Computed values

CuZnBi, Se dopant on a Bi site in a sheet, substituted fraction x = 1/8 / HSE06 (remark: doubtful) / electronic density of states near the Fermi level (within about 0.4 eV): 0.198 states/eV per atom
Ni2CuSn (P4/mmm), neutral Ni vacancy, 32-atom cell, from the pure elements / r2SCAN / ΔE_f: 0.74 eV
BaCa₂Mg, thin film exposing the (110) face, ~12 Å thick, indexed on the ordered crystal's axes, outermost Ca replaced by La / HSE06 / calculated energy gap: 0.00 eV
tetragonal CaMgYZn (110) (#99), film 12.6 angstroms in thickness / SCAN+rVV10 / calculated energy gap: 0.00 eV
Sr₂BiI, thin film exposing the (112̄0) face, thickness: approx. 10 Å, indexing: ordered cell / r2SCAN / calculated energy gap: 1.18 eV
V5MoFe4 (P4/mmm), (110) surface, 8.2 Å film / r2SCAN (remark: doubtful) / E_vac − E_F: 4.49 eV
tetragonal Pb₄SnS₅ (100) (#87), film 13.9 angstroms in thickness / LDA (remark: doubtful: the gap is so narrow that the bands may be crossed or inverted) / calculated energy gap: 0.14 eV [observed: bulk Pb0.8Sn0.2S (alloy, Pnma): band gap 1.22 eV (295 K, diffuse reflectance)]
hexagonal InSn₃ (0001) (#194), film 8.2 angstroms in thickness / WC / calculated energy gap: 0.00 eV
trigonal HfPd₃Te₇Se (#156), P dopant on a Te site (site 2 of 7), substituted fraction x = 1/21 / r2SCAN / electronic density of states near the Fermi level (within about 0.4 eV): 0.413 states/eV per atom
Ti₆CuTe₂, thin film exposing the (101̄0) face, ~12 Å thick, indexed on the ordered crystal's axes, outermost Ti replaced by V / PBEsol / electronic density of states near the Fermi level (within about 0.2 eV): 0.844 states/eV per atom / spin polarization ratio near the Fermi energy: 5.47 % / largest atomic spin magnetic moment: 1.734 μ_B
PtAg₂, thin film exposing the (101̄1) face, film thickness ~11 Å, {511}-oriented with respect to the parent cubic axes / rev-vdW-DF2 / electronic density of states near the Fermi level (within about 0.2 eV): 0.392 states/eV per atom
rhombohedral RbEuS₂ (112̄0) (#166), film 6.2 angstroms in thickness / PBEsol / electronic density of states near the Fermi level (within about 0.2 eV): 1.397 states/eV per atom / spin polarization ratio near the Fermi energy: 99.94 %